ilmenite-type lithium metaniobate was studied in r²SCAN+rVV10, where its mean atomic volume equals 11.0 Å^3/atom. In the lab, it shows a volume of 11.26 Å³/atom (diffraction).
Within DFT-r2SCAN, CuMnO3 (Cm, monoclinic) is found to have a net magnetic moment μ of 0.40 μB/atom.
Within DFT-HSE06, zabuyelite (dilithium carbonate) (C2/c, monoclinic) is found to have a ΔE vs. competing phases of 8 meV per atom.
Within PET-MAD, harmonic (on a structure that the potential relaxed and DFT didn't), Sr2Ac6O11 (R-3m) is found to have a lowest zone-center optical phonon frequency (MLIP, imaginary shown as negative) of 28 cm-1, an ω_max(Γ) (MLIP, no LO-TO splitting) of 425 cm-1, a lowest vibrational wavenumber among modes that double the unit cell (machine-learned force field, negative when imaginary) of 14 cm-1, a largest imaginary phonon frequency from a machine-learning potential (given as negative, 0 if none) of 0 cm-1, a MLIP maximum phonon frequency of 509 cm-1 and an average vibrational frequency calculated with a machine-learned force field of 228 cm-1.